Formula & Symmetry & System & Theory & Remark & Result & experimental value \\
\hline
GeSb2Se4 & - & sheet & rev-vdW-DF2 & - & a-axis lattice constant 3.988 Å; average nearest-neighbor distance 2.785 Å; distance between the outermost atomic planes 10.53 Å; shortest Se–X distance (X in the first shell) 2.639 Å; maximum distance from Se to its first-shell neighbors 2.998 Å & - \\
BHfN$_{2}$Cl & I-4m2, no. 119 & - & LDA & - & minimum optical phonon frequency ω$_{min}$ at the Γ point (imaginary modes negative) 163.4 cm^-1; mean electronic dielectric constant ε$_{∞}$ 6.122; directionally averaged long-wavelength refractive index 2.474; refractive index difference n$_{e}$ − n$_{o}$ 0.043 & - \\
Au5Cu3Sn8 & P2/m & - & PBE & - & electronic density of states near the Fermi level (within about 0.4 eV) 0.348 states/eV per atom & - \\
GaAlN2 & R3m & R3m order with 50% unlike pairs & PBE+D3(BJ) & - & theoretical energy gap 2.6 eV & - \\
SbTaF$_{8}$ & P2/m, no. 10 & - & PBE0@PBE & - & theoretical minimum direct energy gap 4.945 eV & - \\
ordered In$_{0.75}$Ga$_{0.25}$P & Pmm2, no. 25 & +1.5% (001) biaxial strain & PBEsol & - & a-axis lattice constant 4.134 Å; unit cell dimension b 8.286 Å; c-axis lattice parameter 5.674 Å; D$_{calc}$ 4.597 g/cm3; average nearest-neighbor distance 2.464 Å; shortest In–X distance (X in the first shell) 2.536 Å & - \\
cinnabar (HgS) & - & - & r2SCAN & - & bulk modulus 18 GPa & bulk modulus = 19.4 GPa (powder, high-pressure X-ray diffraction to 20 GPa) \\
ordered Ba$_{0.25}$Sr$_{0.75}$F$_{2}$ & R-3m, no. 166 & +0.5% (0001) biaxial strain & PET-MAD-S 1.6+D3(BJ) (machine-learned potential) & - & cell volume per atom 17 A^3/atom & - \\
α-ThSi2-type LaSi$_{2}$ & - & [110]–[001] shear strain: +2.25% & PBE & - & electronic density of states near the Fermi level (within about 0.2 eV) 0.501 states/eV per atom; strain energy per atom 1.471 meV atom⁻¹; shear stress τ 0.944 GPa & - \\
cubic perovskite BiAlO3 & Pm-3m & - & r2SCAN & doubtful: it includes the strain energy of another functional's geometry & ΔE relative to R3c 65.52 meV atom⁻¹ & - \\
ReZrS$_{2}$Te$_{2}$ & P-6m2, no. 187 & P = 1.5 GPa & r2SCAN+D3(BJ) & - & electronic density of states near the Fermi level (within about 0.2 eV) 0.898 states/eV per atom & - \\
HfNbCSi & R3m & - & LDA & doubtful: it includes the strain energy of another functional's geometry & formation energy per atom -0.6 eV atom⁻¹ & - \\
BeCd3S2Se2 & P3m1 & +1% biaxial strain in the (11-20) plane & PBEsol & - & theoretical minimum direct energy gap 0.718 eV & - \\
Mg7ZnO8 & P2/m & +3.6% shear strain between [100] and [010] & PBEsol & - & theoretical energy gap 3.7 eV & - \\
ScAlN2 & P3m1 & - & PBE & - & theoretical minimum direct energy gap 3.291 eV & - \\
h-BN & - & +2.4% (0001) biaxial strain, out-of-plane dimension fixed & GW (G0W0@PBEsol) & - & theoretical energy gap 4.8 eV & unstrained BN (hexagonal, P63/mmc): band gap = 5.97 eV (bulk) \\